Computed values

Ga2Al2N3P in P3m1, #156, substitutional Se impurity at the P site (Se_P), 1-in-4 replacement by GGA-PBEsol => substitution energy E_sub 0.30 eV
AuCu2Sn(100) in Ama2, #40, film 6.5 angstroms in thickness by PBE+rVV10L => density of states within about 0.2 eV of the Fermi energy 0.397 states/eV per atom
Ta4NbMoC6 in Cm, #8 by r2SCAN+rVV10 => density of states within about 0.4 eV of the Fermi energy 0.325 states/eV per atom
TiTaC(11-20) in P3m1, #156, film 6.1 angstroms in thickness by optB88-vdW (remark: doubtful: it includes the strain energy of another functional's geometry) => E_surf 3.21 J m⁻²
Sr in Im-3m, #229 by GGA-PBEsol (remark: doubtful) => direction-averaged ω_p 2.586 eV
zinc-blende GaAs by MACE-MPA-0 (machine-learned potential) => cell volume per atom 23.6 Å^3/atom [observed: volume 22.59 Å³/atom (diffraction)]
Ga3AsSb2(100) in I-4m2, #119, film 8.5 angstroms in thickness by r2SCAN+D4 => CBM depth below vacuum 4.08 eV
zinc-blende ZnS(110), film 3.8 angstroms in thickness by rev-vdW-DF2 (remark: doubtful: it includes the strain energy of another functional's geometry) => E_surf 0.50 J m⁻²
Al2Si2O7(001) in C2/c, #15, film 8.8 angstroms in thickness by GGA-PBE => ionization energy 6.91 eV
ZrBe in C2/m, #12 by PET-OMAD-S (machine-learned potential) => Debye temperature from elastic wave velocities 399.3 K
LiGeTaO5 in C2/c, #15, substitutional Ga impurity at the Ge site (Ga_Ge), 1-in-4 replacement by GGA-PBEsol => a-axis length 7.644 Å, lattice parameter b 8.122 Å, unit cell dimension c 7.564 Å, mean dopant-site bond length (CN = 4) 1.832 Å, atomic volume change ΔΩ/Ω_0 0.835 %
InGaS2 in R3m, #160, sheet, 1-layer slab by r2SCAN+rVV10 (remark: doubtful) => ionization energy 6.48 eV
alpha-TiO in C2/m, (010) surface, 8.2 Å film by r2SCAN meta-GGA => vacuum work function 2.69 eV [observed: TiO (phase not stated): work function 4.7 eV (photoemission spectroscopy)]
W2MoN3 in P-6m2, (11-20) surface, 4.3 Å film by GGA-PBE => computed energy band gap 0.00 eV
MgZnSn2O6 in R3, #146 by r2SCANh => computed energy band gap 3.05 eV
Y4O4TeSe in Cmmm, #65 by GGA-PBEsol => static ε_r 32.4